Computed values

NaNbS2 (P63/mmc), +3% biaxial strain in the (10-10) plane / DFT-PBE / lowest ω_opt(Γ) (< 0 if imaginary): 42.69 1/cm
HfTi₃C₃N (R3m) / DFT-PBEsol / lattice constant a: 3.090 Å / c: 30.03 Å / mass per unit volume: 7.466 g cm⁻³ / avg. NN distance rNN: 2.161 Å / shortest Hf–neighbor distance in the first coordination shell: 2.207 Å / maximum first-shell Hf–neighbour separation r_max: 2.236 Å
ordered AlP₀.₄As₀.₆ (Imm2), lattice parameters set to Ga₅P₂As₃ values / r2SCAN+D3(BJ) / calculated band gap Eg: 1.7 eV
Al₃PAs₂ (P3m1), lattice parameters set to Ga₃PAs₂ values / GFN1-xTB (tight binding) / bulk modulus B0: 42 GPa
anti-CdCl2-type caesium oxide, (0001) in-plane biaxial strain of -1.2% / DFT (LDA) / lowest ω_opt(Γ) (< 0 if imaginary): 54.59 1/cm
CdSn₃O₄, 2D sheet / DFT (LDA) / calculated band gap Eg: 1.7 eV
GaAl3O6 (R-3), -1% uniaxial strain along [11-20] / PET-OMAD-S (machine-learned potential) / cell volume per atom: 9 Å³/atom
WMo₃S₃Te₅ (Pm), biaxially strained by +1.6% in the (001) plane, cell otherwise fixed / DFT-r2SCAN / directionally averaged hole effective mass (harmonic mean): 1.373 mₑ
lithium arsenate (Li₃AsO₄) (I4/mmm) / PBE+rVV10L / directionally averaged hole effective mass (harmonic mean): 1.341 mₑ
ordered Ge₀.₂₅Sn₀.₇₅S (Cm), P = 2 GPa / GW (G0W0 from PBE) / calculated band gap Eg: 0.4 eV; vs lab value: Ge0.25Sn0.75S (Pnma): band gap = 1.27 eV (nanostructure, diffuse reflectance)
Pt₄S₂Se₃Te₃ (P3m1) / r2SCAN+D3(BJ) / cell volume per atom: 22 Å³/atom
pyrite-type rhodium diselenide / DFT-r2SCAN / N(E) within ~0.4 eV of EF: 0.667 states/eV per atom
WReS₄ (P6̄m2) / rev-vdW-DF2 / mass per unit volume: 7.750 g cm⁻³ / avg. NN distance rNN: 2.411 Å / lattice constant a: 3.177 Å / c: 12.22 Å / mean bond length between the W site and its 6 nearest neighbours: 2.419 Å
Pt₇FeNi₈ (Fmmm), lattice parameters set to Mn₇FeNi₈ values / r2SCAN+rVV10 / magnetic moment per atom: 0.8 Bohr magnetons per atom
Fe6Co6PtNi (P4mm), +3% uniaxial strain along [100], other dimensions held / DFT-PBE / magnetic moment per atom: 2.0 Bohr magnetons per atom
ordered In₀.₅Ga₀.₅P (P3m1) / PET-OMat-S (machine-learned potential) / lowest ω_opt(Γ) (< 0 if imaginary): 60.06 1/cm
ordered Sn₀.₁₂₅Ge₀.₁₂₅Si₀.₇₅ (P4̄2m) / DFT-PBEsol / E_f: 0.1 eV per atom
copper(I) vanadate (Cu₃VO₄) (I4̄2m), under uniaxial strain of +3% in the [100] direction / WC (remark: doubtful: the gap is so narrow that the bands may be crossed or inverted) / calculated direct band gap: 0.186 eV; vs lab value: Cu3VO4 (I-42m): optical gap = 1.17 eV (roughly, at an unstated temperature, by diffuse reflectance, on a powder)
CuGaSSe (P3m1), (112̄0) in-plane biaxial strain of +0.5% / DFT-PBE / cell volume per atom: 22 Å³/atom
SnTiSSe3, sheet / DFT-PBEsol / N(E) within ~0.2 eV of EF: 0.207 states/eV per atom
ordered FeS₀.₅Se₀.₅, 2D sheet / DFT-PBEsol / calculated band gap Eg: 0.0 eV
Cd₃Zn₃S₅Se (P3m1) / DFT-r2SCAN / me*: 0.17 mₑ
VSiC₂ (P3m1) / DFT-PBEsol / mass per unit volume: 3.942 g cm⁻³ / avg. NN distance rNN: 1.902 Å / lattice constant a: 3.101 Å / c: 15.64 Å / mean bond length between the V site and its 4 nearest neighbours: 1.946 Å
Sr₂ZrTiO₆ (Fm3̄m), under uniaxial strain of -3% in the [001] direction / DFT-PBE / calculated direct band gap: 2.365 eV
CaSrSn2O6 (P4/mmm), at 12 GPa / RPBE / me*: 0.25 mₑ
ordered FeGe₀.₅Si₀.₅ (P2₁), P = 1.5 GPa / DFT-PBE / maximum first-shell Fe–neighbour separation r_max: 2.838 Å / volume change: -0.795 %
TiMoN₂ (P6₃/mmc), P = 16 GPa / WC / cell volume per atom: 9 Å³/atom
LuCuSn (P63mc), -1.6% biaxial strain in the (10-10) plane / SCAN / N(E) within ~0.2 eV of EF: 0.140 states/eV per atom
WVN₂ (P4/mmm), P = 2.5 GPa / DFT-PBEsol / cell volume per atom: 9 Å³/atom
PaIr3 (Pm-3m), -1.2% biaxial strain in the (001) plane / DFT-PBEsol / N(E) within ~0.2 eV of EF: 0.461 states/eV per atom / ⟨vF⟩: 6.396 10⁵ m/s / elastic strain energy: 7.300 meV per atom / mean in-plane stress σ∥ (positive = tensile): -6.048 GPa
WMoS₃Se (P3m1) / DFT-PBE / calculated direct band gap: 1.629 eV
CoNi3W8 (Pm-3m) / revPBE / magnetic moment per atom: 0.2 Bohr magnetons per atom